Crystal, Symmetry, Case, experimental value, Functional, Formation energy [eV atom⁻¹]
hexagonal Sr2MgIn2N4, "P-6m2, No. 187", -, -, r2SCAN, -0.46
Co8TeO10, I-4m2, -, -, r²SCAN+U+rVV10, -1.06
monoclinic Ca2Sc2O5, "C2/m, No. 12", -, -, r2SCAN, -3.54
monoclinic TiCu3P2, "C2/m, No. 12", -, -, r²SCAN+rVV10, -0.47
monoclinic Mg2NiP2, "C2/m, No. 12", -, -, r²SCAN+rVV10, -0.65
LaCo2, I41/amd, -, -, r2SCAN, 0.06
orthorhombic Mn2CrSbS6, "I2_12_12_1, No. 24", -, -, r²SCAN+rVV10, -0.72
monoclinic Ca3WInAs5, "Cm, No. 8", -, -, r2SCAN, -0.76
cubic ordered InSb0.25As0.75, "P-43m, No. 215", -, -, r²SCAN+rVV10, -0.30
Co3Au2O6, P-3m1, -, -, r²SCAN+U, -0.83
Sc2SbAs, P63/mmc, -, -, r2SCAN, -1.35
hexagonal BaSrGa2Se5, "P6_3/m, No. 176", -, -, r2SCAN, -1.26
tetragonal NbMn2, "I4/mmm, No. 139", no spin, "NbMn2 (P63/mmc): formation enthalpy -45.2 kJ/mol (at 298 K, by drop calorimetry)", r²SCAN+rVV10, 0.36
trigonal ZnMoN2, "P3m1, No. 156", -, -, r2SCAN, -0.40
orthorhombic Be4SiO3N2, "Cmc2_1, No. 36", -, -, r2SCAN, -2.31
orthorhombic CuAg2P, "Cmcm, No. 63", -, -, r²SCAN+rVV10, 0.05
triclinic NaMoRe2O6, "P-1, No. 2", -, -, r2SCAN, -1.79
Heusler Ru2FeSn, -, -, -, r2SCAN, -0.10
Sc2Ti3IrO12, P312, -, -, r²SCAN+U, -2.87
monoclinic ZrNbMoN5, "P2_1, No. 4", -, -, r2SCAN, -0.97
monoclinic Hf2TaC, "P2_1/m, No. 11", -, -, r2SCAN, -0.54
monoclinic Y2CuHfO6, "P2_1/c, No. 14", -, -, r2SCAN, -3.21
monoclinic Ti3NbAs5, "Cm, No. 8", -, -, r²SCAN+rVV10, -0.89
monoclinic CrMo4O15, "Cm, No. 8", -, -, r²SCAN+rVV10, -1.97